Calculated properties

Crystal	Symmetry	Case	Method	Result	measured
HfZrTiN₃	#164	ordered P3̄m1 structure with 0% unlike-atom pairs	PET-OMAD-S (machine-learned potential)	total energy with respect to the P3m1-ordered phase 5.424 meV atom⁻¹	-
MgPb₂S₂Se	#44	under biaxial strain of +0.5% in the (100) plane	GGA-PBE	distance from Pb to its farthest first-shell neighbor 3.168 Å; out-of-plane strain normal to (100) -0.331 %	-
InGa₃Al₂N₆	#156	under biaxial strain of +1.2% in the (0001) plane	GGA-PBE	length of lattice vector a 3.282 Å; c 15.79 Å; mass density 5.209 g cm⁻³; avg. NN distance rNN 1.960 Å; shortest N–neighbor distance in the first coordination shell 1.901 Å; distance from N to its farthest first-shell neighbor 2.209 Å	-
rocksalt TaC	-	-	WC	average volume per atom 11.0 A^3/atom	volume = 11.04 Å³/atom (diffraction)
wolframite InTaO₄	-	-	SevenNet-0 (machine-learned potential)	average volume per atom 12.5 A^3/atom	volume = 11.98 Å³/atom (diffraction)
rutile GeO2	P42/mnm	-	GW (G0W0@PBE)	theoretical electronic band gap 4.05 eV	band gap = 4.68 eV (rutile, 10 K, optical absorption)
InGa5Al2Se8	P3m1	-	PBE+D3(BJ)	length of lattice vector a 3.795 Å; c 32.25 Å; mass density 4.744 g cm⁻³; avg. NN distance rNN 2.494 Å; shortest Ga–neighbor distance in the first coordination shell 2.452 Å; distance from Ga to its farthest first-shell neighbor 2.612 Å	-
NbReTe4	P-6m2	-	GGA-PBE	N(E) within ~0.2 eV of EF 0.810 states/eV per atom	-
MnRuAs	#189	under biaxial strain of +3% in the (0001) plane	GGA-PBEsol	N(E) within ~0.2 eV of EF 0.595 states/eV per atom; spin polarization near the Fermi level -69.82 %; maximum local spin moment 3.462 μB; strain energy 19.56 meV atom⁻¹; avg. in-plane stress (+ = tension) 6.263 GPa	-
Sc₇InN₈	#10	under biaxial strain of +3% in the (001) plane	GGA-PBE	theoretical minimum direct energy gap 0.291 eV	-
SnCdHgSe₃	#156	-	GGA-PBEsol	formation energy from the elements -0.28 eV/atom	-
CrMn3Te4	C2/m	-	GGA-PBE	average volume per atom 23.0 A^3/atom	-
ScInN₂	#166	-	DFT-LDA	effective mass of electrons 0.69 mₑ	-
Zr₄S₂Se₃Te₃	#156	-	r2SCAN+rVV10	theoretical electronic band gap 0.00 eV	-
Cs₂LiYCl₆	#225	at 4 GPa	PBE0	theoretical minimum direct energy gap 7.017 eV	Cs2LiYCl6 (Fm-3m) at ambient pressure: band gap = 7.5 eV (estimate from optical spectroscopy)
A15 Nb₃Au	-	-	GGA-PBE	formation energy from the elements -0.11 eV/atom	-